First-principles data

According to rSCAN, hexagonal Zr3Ta3SiAs2 [P-62m, no. 189] has a N(E) within ~0.2 eV of E_F of 1.100 states/eV per atom.
According to DFT-r2SCAN, hexagonal gallium mononitride (ε_biax = +1% in the (11-20) plane) has an energy difference ΔE with respect to the unstrained lattice of 2.864 meV atom⁻¹ and an average in-plane normal stress (+ tensile, − compressive) of 4.008 GPa.
According to DFT-r2SCAN, tetragonal Mo2CuAl [P4/mmm, no. 123] has a ρ_0λ within the basal plane of 8.293 10⁻¹⁶ Ω m² and a bulk resistivity × MFP, c direction of 13.29 10⁻¹⁶ Ω m².
According to SOGGA, orthorhombic LiAgCu [Imm2, no. 44] has a volume per atom of 13.7 A^3/atom.
At the DFT-r2SCAN level, tetragonal GaAl4Sb5 [I-4m2, no. 119] shows a polycrystalline transverse sound velocity of 2.726 km s⁻¹ and a Debye temperature from elastic wave velocities of 291.9 K.
At the DFT (LDA) level, Al3P2As [I-4m2] (remark: without LO-TO splitting) shows a highest Γ-point phonon frequency of 445 cm^-1.
According to GFN1-xTB (tight binding), orthorhombic Ga3AlPAs3 [Pmm2, no. 25] has a volume per atom of 23.1 A^3/atom.
At the DFT-r2SCAN level, rhombohedral Ti2GeO [R3m, no. 160] shows a min. optical phonon freq. at Γ (imag. as negative) of 103.6 cm^-1.
At the DFT-r2SCAN level, hexagonal Ti3C2As [P63/mmc, no. 194] shows a lattice constant a of 3.158 Å, a unit-cell edge length c of 16.93 Å, a D_calc of 5.509 g/cm3 and a mean NN distance of 2.219 Å.
According to DFT-r2SCAN, Hg2MoWO8 [C2] has a mean electronic dielectric constant ε_∞ of 4.837 and a n_∞ (orientational average) of 2.199.
At the DFT-PBEsol level, Sc2TeSe [R-3m] shows a min. optical phonon freq. at Γ (imag. as negative) of 122.8 cm^-1, a 300 K lattice-scattering resistivity in the basal plane of 42.39 μΩ·cm, a phonon-limited resistivity along the c axis at 300 K of 137.4 μΩ·cm, a λ_ep of 0.412 and a conduction-electron mean free path at 300 K of 4.268 nm.
At the AM05 level, orthorhombic TiAuAl [Immm, no. 71] shows a volume per atom of 15.9 A^3/atom.
At the PET-OMat-S (machine-learned potential) level, hexagonal indium mononitride (+3% [1-100] uniaxial strain) shows a volume per atom of 16.3 A^3/atom. Experimentally, unstrained InN (P63mc) has a volume of 15.39 Å³/atom (diffraction).
At the rev-vdW-DF2 level, tetragonal YHf2N3 [I4/mmm, no. 139] (remark: doubtful: the pseudopotential, basis or grid may have caused an error) shows a formation energy per atom of -1.93 eV per atom.
According to DFT-PBEsol, orthorhombic BeZn3S2Se2 [Cmm2, no. 35] (ε_biax = +1% in the (001) plane) has a calculated electronic band gap of 2.10 eV.
According to DFT-r2SCAN, vanadium aluminium carbide MAX phase (-3% [11-20] uniaxial strain, lateral dimensions fixed) (remark: without LO-TO splitting) has a highest Γ-point phonon frequency of 736 cm^-1.